How well do first-principles methods describe C3H8N2S2 (P21/c)?

### Volume
| source | value | notes |
|---|---|---|
| r²SCAN+rVV10 | 9.94 Å³/atom | calculated |
| experiment | 10.41 Å³/atom | 293 K, diffraction |